DFT results

* PdAuSn (space group I4/mmm): PET-OMAD-S (machine-learned potential) formation energy -0.32 eV atom⁻¹
* Rh-Ni-Al compound RhNiAl2 (space group P4/mmm, #123): r²SCAN formation energy -0.90 eV atom⁻¹
* CaAl2Si2-type BaMg2As2 (space group P-3m1): SCAN (remark: doubtful: it includes the strain energy of another functional's geometry) formation energy -1.11 eV atom⁻¹
* hafnium zirconium niobium nitride (HfZrNb2N4) (space group Cmmm, #65): r²SCAN formation energy -1.51 eV atom⁻¹
* HgZnS2 (space group P3m1): PET-OMAD-S (machine-learned potential) formation energy -0.47 eV atom⁻¹
* Zn3In2 (space group R-3m): PET-OMAD-S (machine-learned potential) formation energy 0.09 eV atom⁻¹
* TlSe-type thallium indium diselenide: r²SCAN formation energy -0.67 eV atom⁻¹
* B1 silver bromide: GGA-PBE formation energy -0.38 eV atom⁻¹ [measured: formation enthalpy = -99.5 kJ/mol (298 K)]
* GeIn (space group Pm-3m): PET-OMAD-S (machine-learned potential) formation energy 0.19 eV atom⁻¹
* Mo-Ru-Al compound Mo3Ru2Al (space group P4/mmm, #123): PET-OMat-S (machine-learned potential) formation energy -0.03 eV atom⁻¹
* ordered Mg0.5Zn0.5O (space group R3m, #160): PBE+D3(BJ) (remark: doubtful: it includes the strain energy of another functional's geometry) formation energy -2.05 eV atom⁻¹
* CoNiSi2 (space group P4/mmm): DFT-LDA formation energy -0.49 eV atom⁻¹
* CaScSiH (space group P-6m2, #187): PET-MAD-S 1.6 (machine-learned potential) formation energy -0.51 eV atom⁻¹
* Ir-Cu compound IrCu (space group P4/mmm, #123): GGA-PBE formation energy 0.26 eV atom⁻¹
* GaAl2P2As (space group I-4m2, #119): PET-OMAD-S (machine-learned potential) formation energy -0.46 eV atom⁻¹
* A15 trimolybdenum silicide: PET-OMat-S (machine-learned potential) formation energy -0.33 eV atom⁻¹ [measured: formation enthalpy = -118.4 kJ/mol (298 K, thermochemical tables)]
* zirconium titanium nitride (ZrTi2N3) (space group P-3m1, #164): DFT-LDA (remark: doubtful: it includes the strain energy of another functional's geometry) formation energy -2.16 eV atom⁻¹
* magnesium lead sulfide (MgPb3S4) (space group Pm-3m, #221): GGA-PBEsol formation energy -0.68 eV atom⁻¹
* Ta-Ti-Mo compound TaTiMo (space group I4mm, #107): SevenNet-0 (machine-learned potential) formation energy -0.27 eV atom⁻¹
* InAl2AsSb2 (space group I-4m2): PET-OMAD-S+D3(BJ) (machine-learned potential) formation energy -0.08 eV atom⁻¹
* ZrNbC (space group R3m): DFT-LDA formation energy -0.58 eV atom⁻¹
* rock-salt HfC (space group Fm-3m): r²SCAN formation energy -1.18 eV atom⁻¹ [measured: formation enthalpy = -225.9 kJ/mol (cubic, 298 K)]
* ordered Sc0.5Ga0.5N (space group R-3m, #166): DFT-LDA formation energy -1.31 eV atom⁻¹
* zirconium niobium molybdenum carbide (ZrNbMoC2) (space group R3m, #160): r²SCAN formation energy -0.61 eV atom⁻¹
* barium aluminum germanide (BaAlGe) (space group I4_1md, #109): GGA-PBEsol formation energy -0.44 eV atom⁻¹
* RuNbCN (space group R3m, #160): PET-OMat-S (machine-learned potential) formation energy -0.22 eV atom⁻¹
* BaSr2Al3Si3H3 (space group R3): GGA-PBEsol formation energy -0.48 eV atom⁻¹
* ordered ScAs0.75P0.25 (space group Pm-3m, #221): r²SCAN (remark: doubtful: it includes the strain energy of another functional's geometry) formation energy -1.62 eV atom⁻¹
* half-Heusler LiInGe: DFT-LDA formation energy -0.29 eV atom⁻¹
* strontium zinc arsenide (Sr2ZnAs2) (space group I4/mmm, #139): GGA-PBEsol formation energy -0.82 eV atom⁻¹
* CO2 (space group I-42d): GGA-PBEsol formation energy -1.04 eV atom⁻¹
* Ta-W-Al compound Ta3W3Al2 (space group R32, #155): GGA-PBE formation energy -0.11 eV atom⁻¹